Na$_{4}$AgCl$_{5}$(11$\bar{2}$0) slab (R$\bar{3}$m), 4.0 Å thick film by DFT-HSE06 => theoretical smallest direct gap 4.401 eV
La$_{3}$Ta$_{2}$N$_{6}$(101) slab (I4/mmm), 7.9 Å thick film by DFT-HSE06 => theoretical smallest direct gap 0.163 eV
Cd2ZnSe3 (Imm2), (010) surface, 12.6 Å film by DFT-PBEsol => theoretical smallest direct gap 1.215 eV; vs expt.: bulk Cd2ZnSe3 (alloy, P63mc): band gap 1.99 eV (295 K, photoluminescence)
AgInSe2 (Pna21), (100) surface, 7.3 Å film by HISS => theoretical smallest direct gap 2.278 eV; vs expt.: bulk AgInSe2 (I-42d): band gap 1.2 eV (polycrystal, 295 K, optical transmittance)
CsRb$_{4}$Br$_{5}$(110) slab (I4/mmm), 10.4 Å thick film by DFT-PBEsol => theoretical smallest direct gap 4.195 eV
VOF3 (P21/c), sheet, 1 layer by HISS => theoretical smallest direct gap 6.443 eV
KCuCl$_{2}$(11$\bar{2}$0) slab (R$\bar{3}$m), 9.7 Å thick film by DFT-HSE06 => theoretical smallest direct gap 4.807 eV
Cs2Hg3Ge2S8 (P-1), (001) surface, 8.5 Å film by HSEsol => theoretical smallest direct gap 3.008 eV
RbTlAu$_{2}$I$_{4}$(010) slab (I222), 8.5 Å thick film by DFT-HSE06 => theoretical smallest direct gap 3.455 eV
In7GaSe8 (R3m), sheet, 1 layer by rVV10 => theoretical smallest direct gap 1.391 eV
P (P$\bar{3}$m1), 2D sheet, N = 2 layers by HSEsol => theoretical smallest direct gap 2.484 eV; vs expt.: P (black phosphorus (phosphorene), Cmce): band gap 2.0 eV (monolayer, direct, approximate)
CsGeSbBr$_{6}$(11$\bar{2}$0) slab (P312), 10.8 Å thick film by HSEsol => theoretical smallest direct gap 3.163 eV
Cs$_{2}$WO$_{2}$F$_{4}$ (C2/m) by DFT-r2SCAN => theoretical smallest direct gap 2.873 eV
BiSbSe$_{3}$ (Pmn2$_{1}$), 2D sheet, N = 2 layers by r2SCAN+D4 => theoretical smallest direct gap 1.186 eV
SnGe3 (Cmcm), (001) surface, 4.2 Å film, hydrogen-capped by DFT-HSE06 => theoretical smallest direct gap 2.611 eV
RbCaF$_{3}$(101) slab (P4/mbm), 14.5 Å thick film by DFT-HSE06 => theoretical smallest direct gap 7.376 eV; vs expt.: bulk RbCaF3 (Pm-3m): band gap 10.9 eV
GaAl$_{2}$PSb$_{2}$(100) slab (Imm2), 8.4 Å thick film by N12-SX => theoretical smallest direct gap 1.763 eV
monoclinic AuNSr2 (P21/m, No. 11), (010) surface, 7.8 Å thick film by HISS (remark: doubtful: the gap is so narrow that the bands may be crossed or inverted) => theoretical smallest direct gap 0.112 eV
Ba2MgAl2As4 (C2/m), (010) surface, 8.1 Å film by DFT-HSE06 => theoretical smallest direct gap 0.704 eV
Ra$_{2}$TeH$_{2}$(101) slab (I4/mmm), 4.2 Å thick film by DFT-HSE06 => theoretical smallest direct gap 2.689 eV
Mg$_{2}$SeI$_{2}$ (R$\bar{3}$m) by HSE06+D3 => theoretical smallest direct gap 3.879 eV, hole mass (harmonic mean over directions) 0.602 m_e
ZnIn$_{2}$Se$_{4}$ (P3m1) by r2SCAN+rVV10 => theoretical smallest direct gap 0.300 eV; vs expt.: ZnIn2Se4 (alloy, I-42m): smallest direct gap 1.82 eV
LiCaCoH$_{6}$ (F$\bar{4}$3m) by LAK => theoretical smallest direct gap 2.906 eV
SrScIn(100) slab (P4/nmm), 4.9 Å thick film by DFT-HSE06 => theoretical smallest direct gap 0.579 eV